Computed values

1. Ca₃MgCu₂ in P4/mmm, no. 123: BEEF-vdW cell volume per atom 26.2 Å³ per atom
2. Au2PSe4 in I-42m: r2SCAN+rVV10+SOC cell volume per atom 24.4 Å³ per atom
3. InNbO₄ in F-43m, no. 216: r²SCAN cell volume per atom 29.4 Å³ per atom [experimental value: InNbO4 (P2/c): volume 11.96 Å³/atom (diffraction)]
4. LaNi₄Ga in Cmmm, no. 65: HSE06 cell volume per atom 14.6 Å³ per atom